DFT-LDA run on ordered SnS0.5Se1.5 in P3m1, #156 finished: CBM effective mass = 0.25 m₀
PBEsol+D3(BJ) run on zinc-blende AlP in F-43m finished: CBM effective mass = 0.32 m₀
GGA-PBEsol run on CuPt-ordered GaP0.5As0.5 finished: CBM effective mass = 0.08 m₀
GGA-PBE run on ordered PbHf0.5Ti0.5N2 in Cm, #8, 1 + 1 superlattice finished: CBM effective mass = 0.44 m₀
PBEsol+D3 run on Al3P2As in Cm, #8 (remark: doubtful) finished: CBM effective mass = 0.32 m₀
TPSS run on B2 CsBr finished: CBM effective mass = 0.31 m₀
PW91 run on cubic SrTiO3 finished: CBM effective mass = 0.57 m₀; vs lab value: electron mass 1.8 mₑ (roughly, a density-of-states mass, at light doping, below 9 K, from the electronic specific heat, on Nb-doped single crystals)
GGA-PBEsol run on LiAlS2 in P3m1, #156 finished: CBM effective mass = 0.26 m₀
GGA-PBEsol run on ordered In0.5Al0.5As0.25P0.5Sb0.25 in Pm, #6 finished: CBM effective mass = 0.08 m₀
GGA-PBEsol run on MgZnSn2O6 in Pm, 1 + 1 superlattice finished: CBM effective mass = 0.16 m₀
GGA-PBEsol run on MgZnCd2Te4 in Pmm2, 1 + 1 superlattice finished: CBM effective mass = 0.09 m₀
r2SCAN meta-GGA run on ferroelectric LiNbO3 in R3c, #161 (remark: doubtful) finished: CBM effective mass = 1.47 m₀
RPBE run on GaSbSe3 in Cc, #9 finished: CBM effective mass = 0.57 m₀
revPBE+D3(BJ) run on ordered Cs0.5K0.5SnI3 in P4/mmm, #123, 1 + 1 superlattice finished: CBM effective mass = 0.10 m₀
GGA-PBE run on ordered Ta0.5Nb0.5O2F in P4/mmm, #123, 1 + 1 superlattice (remark: doubtful) finished: CBM effective mass = 0.53 m₀
WC run on MgZnCd2O4 in P-4m2, 1 + 1 superlattice finished: CBM effective mass = 0.12 m₀
PBE+rVV10L run on AlAsS2Se2 in P-4, #81 finished: CBM effective mass = 0.69 m₀
GFN1-xTB (tight binding) run on WS2 in P63/mmc (remark: doubtful) finished: CBM effective mass = 0.87 m₀
DFT-LDA run on SnPtS4 in C2/m, #12 finished: CBM effective mass = 0.40 m₀
GGA-PBE run on Mg3Sn3S4Se2 in P2/c, #13, 2 + 2 superlattice finished: CBM effective mass = 0.26 m₀
PBE+D3(BJ) run on ordered Mo0.5W0.5S1.5Se0.5 in P3m1, #156, 2 + 2 superlattice (remark: doubtful) finished: CBM effective mass = 0.57 m₀
PW91 run on cubic perovskite SrZrO3 finished: CBM effective mass = 0.50 m₀
revPBE run on ordered Cd0.5Zn0.5S in P-4m2, #115 finished: CBM effective mass = 0.15 m₀
r2SCAN meta-GGA run on CuTaO3 in R-3c, #167 finished: CBM effective mass = 0.60 m₀